Simulation summary

When hafnium(IV) selenide (HfSe2) (#194) is calculated with optPBE-vdW, the bulk elastic modulus is 32 GPa.
When NiAg2CuIn2 (P3m1) is calculated with r²SCAN, the enthalpy of formation is 0.03 eV per atom.
We ran r²SCAN on Cs2CdClI3 (#71) and found that its bulk elastic modulus is 15 GPa.
We ran N12 on BaCaPb (#129) and found that its C44 is 9.57 GPa, its ν_H is 0.264, its longitudinal sound speed in the polycrystalline material is 2.730 km/s, its transverse sound velocity v_t of the polycrystalline aggregate is 1.546 km/s and its Θ_D (elastic) is 150.1 K.
We ran PBEsol on sodium azide (NaN3) (#166) (remark: without LO-TO splitting) and found that its highest phonon wavenumber at q = 0 (without LO–TO splitting) is 2251 cm⁻¹.
Measurements on unstrained RhSn2 (I4/mcm) find a volume of 19.37 Å³/atom (diffraction). When RhSn2 (#64) ((010)-plane biaxial strain: +2%) is calculated with HSE12, the cell volume per atom is 20.6 Å3/atom.
We ran r²SCAN on a sheet of SnS2 (-1.2% biaxial strain in its plane) and found that its electron effective mass is 0.37 m_0.
When Rb2MnI4 (#139) is calculated with HSE06 (remark: not the ground state), the largest atomic spin magnetic moment is 4.537 μ_B.
When CdSnAs2 (I-42d) is measured, the formation enthalpy is -60.7 kJ/mol. We ran r²SCAN on cadmium tin diarsenide (CdSnAs2) (#38) and found that its enthalpy of formation is -0.14 eV per atom.
We ran r²SCAN on ZrNbNi2Ge2 (Pmn21) and found that its enthalpy of formation is -0.68 eV per atom.
When Cu4PdSn (#5) is calculated with PBEsol, the density of states within about 0.2 eV of the Fermi energy is 0.331 states/eV per atom.
We ran r²SCAN+D4 on Cd5Hg2Te7 (#160) (remark: doubtful: it includes the strain energy of another functional's geometry) and found that its enthalpy of formation is -0.43 eV per atom.
We ran PBEsol on KNbS3 (#38) and found that its enthalpy of formation is -1.02 eV per atom.
When ordered MgSe0.125Te0.875 (#160) is calculated with HSE06, the theoretical direct gap E_g,dir is 2.882 eV.
We ran LAK on ordered Mo0.5W0.5Se3 (#99) and found that its theoretical band gap is 0.00 eV.
We ran r²SCAN on MgCd2Y3Au2Ag (#38) (Amm2 ordered phase, 33% dissimilar pairs) and found that its cell volume per atom is 22.7 Å3/atom.
We ran SevenNet-l3i5 (machine-learned potential) on KGaSnS4 (I-4) and found that its cell volume per atom is 29.9 Å3/atom.
When ordered Mg0.25Cd0.75S0.5Se0.5 (#42) is calculated with PET-OMAD-S (machine-learned potential) (remark: without LO-TO splitting), the highest phonon wavenumber at q = 0 (without LO–TO splitting) is 326 cm⁻¹.
When PdPtAu7 (#162) is calculated with MS1 (remark: doubtful: it includes the strain energy of another functional's geometry), the enthalpy of formation is 0.00 eV per atom.
We ran PBEsol+DMFT on FeTi2Te4 (#12) (at the lattice parameters of FeCr2Te4) and found that its largest local d moment surviving at long times in the paramagnet is 0.957 μ_B, its max. instantaneous d moment is 1.869 μ_B and its quasiparticle mass enhancement is 1.779.
We ran HSE06 on InGaAl5N7 (#160) and found that its Θ_D (elastic) is 736.6 K.
We ran r²SCAN on Ti3Pt3GeSi2 (#44) (remark: doubtful) and found that its electron effective mass is 0.55 m_0.
We ran HSE06 on ordered Si0.5Ge0.4Sn0.1 (#44) (under uniaxial strain of +2.4% in the [001] direction) and found that its theoretical direct gap E_g,dir is 0.772 eV, its E_strain is 4.499 meV/atom and its applied uniaxial stress (σ > 0 for tension) is 2.785 GPa.
We ran r²SCAN on Ag2CuAl2 (#139) (at the lattice parameters of Ag2CuIn2) and found that its average nearest-neighbor distance is 2.878 Å and its average distance from the Al site to its 13 nearest neighbors is 3.125 Å.